## Zr6Co7Al16 (space group Fm-3m), +0.5% uniaxial strain along [001]
DFT (PBEsol) results
calculated band gap Eg: 0.0 eV

## HfPtS4 (space group P2/m), +1.6% biaxial strain in the (100) plane
PBE+D3(BJ) results
d_max from Pt to its first coordination shell: 2.441 Å
ε⊥ (normal to the (100) plane): -1.410 %

## SnPbSr2O6 (space group P4/mmm), lattice parameters set to Ba2PbSnO6 values
DFT (PBEsol) results
mean nearest-neighbour distance: 2.256 Å
⟨dNN⟩ (Sr site, 12-fold coordination): 2.980 Å

## cubic lanthanum cobaltite (space group Pm-3m), 10 GPa
HSEsol results
calculated band gap Eg: 2.1 eV
experiment: LaCoO3 (rhombohedral distorted perovskite, R-3c) at ambient pressure: band gap = 0.6 eV

## Mg2AsBr (space group R-3m)
DFT (PBE) results
average volume per atom: 23 A^3/atom

## WHfLi2O6 (space group R3)
PET-OMat-S (machine-learned potential) results
remark: without LO-TO splitting
maximum zone-center phonon frequency (no LO-TO splitting): 864 cm⁻¹

## CoN (space group F-43m)
PET-OMAD-S (machine-learned potential) results
remark: without LO-TO splitting
maximum zone-center phonon frequency (no LO-TO splitting): 622 cm⁻¹

## CoRu (space group P3m1), -2% isotropic strain within the (0001) plane
DFT (r2SCAN) results
remark: doubtful
average volume per atom: 12 A^3/atom

## Pb2Pd (space group I4/mcm), 1 GPa
DFT (r2SCAN) results
density of states N(E) averaged over approximately EF ± 0.2 eV: 0.472 states/eV per atom

## ZnPbSSe (space group R3m)
DFT-LDA results
conduction-band effective mass: 0.50 mₑ

## NbTaS8 (space group P422)
DFT (PBEsol) results
remark: doubtful: it includes the strain energy of another functional's geometry
formation energy per atom: -0.7 eV/atom

## MgSiO3 (space group Cm)
DFT (PBE) results
a-axis lattice constant: 13.26 Å
b lattice parameter: 2.813 Å
unit-cell edge length c: 5.854 Å
calculated density: 3.120 g/cm3
mean nearest-neighbour distance: 1.751 Å
lattice parameter β (conventional cell): 101.8 deg
experiment: MgSiO3 (phase not stated): density = 3.18 g/cm³